Simulation summary

Within PET-OMat-S (machine-learned potential), the ordered Cd0.5Hg0.5S0.5Te0.5 (11-20) surface [R3m] (8.7 Å slab) is found to have a specific surface energy of 0.1 J/m2.
Within PBE, ordered Si2.5Ge0.5N4 [Pm] is found to have a mean interatomic distance between germanium and its 4 nearest neighbouring atoms of 1.829 Å and a mean interatomic distance between silicon and its 4 nearest neighbouring atoms of 1.753 Å.
Within HSE06@PBE, a (010) film of Si2N2O (about 8 Å thick, with P for the outermost N) is found to have a VBM depth below vacuum of 5.9 eV.
Within GLLB-SC, Cl1 F3 Sr2 [R3m] (remark: doubtful) is found to have a direction-averaged hole mass mh (harmonic mean) of 3.288 m₀.
Within PBE, the In2 Ni1 (101) surface [I4/mcm] (8.4 Å slab) is found to have an avg. NN distance rNN of 2.640 Å, a vertical distance between the film's topmost and bottommost nuclei of 7.124 Å and a minimum distance between any two atoms of 2.589 Å.
An Ag_Cu center in a sheet of Cu1 O2 Sn1 (dopant: Ag, 11.1%) was studied in PBE (remark: doubtful), where its WF equals 5.2 eV.
Within LDA, a v_Cl[0] center in Cl6 Cs1 Pd1 Rb1 [F-43m] (36 atoms per supercell) is found to have a highest spin magnetic moment among all atomic sites of 0.455 μ_B.
ordered Sn0.5Ge0.5Se0.5Te0.5 [R3m] was studied in HSE06@PBE, where its calculated min. direct gap equals 0.271 eV.
Within PBE, ordered Cs2Na1.5Li0.5SiO4 [P1] is found to have a volume of 18 A^3/atom.
In the lab, the (100) surface of Ga2O3 (C2/m) shows an electron affinity of 4 eV (single crystal, (100) face, photoemission spectroscopy). The (100) surface of beta-Ga2O3 [C2/m] (12.1 Å film) was studied in HSE06@PBE, where its CBM depth below vacuum equals 4.7 eV.
HfTiSn2S8 [C2/m] was studied in PBEsol, where its volume equals 22 A^3/atom.
The (001) surface of fcc La [Fm-3m] (10.3 Å film) was studied in LDA, where its density of states within about 0.2 eV of the Fermi energy equals 1.882 states/eV per atom.
the As1 In3 P2 (010) surface [Imm2] (19.2 Å slab) was studied in MS2 (remark: doubtful: it includes the strain energy of another functional's geometry), where its specific surface energy equals 0.7 J/m2.
ordered Si0.5Ge0.5C [P-4m2] was studied in PBEsol, where its Hill-averaged shear modulus GH equals 167.5 GPa, its polycrystalline Young's modulus (Hill) equals 394.4 GPa, its Γ-point frequency of the computational cell's topmost phonon branch equals 790.8 cm^-1, its energy relative to the composition-weighted average of SiC and GeC in their F-43m forms equals 6.702 meV atom⁻¹, its polycrystalline Poisson's ratio ν (Hill average) equals 0.177 and its vL (polycrystal) equals 9.564 km/s.
the Ni1 Pt1 V1 (010) surface [Imm2] (5.5 Å slab) was studied in PBE, where its specific surface energy equals 2.7 J/m2.
Within PBE, a nanosheet of Be1 C2 S2 Si2 Zn1 (remark: doubtful) is found to have a WF of 4.2 eV.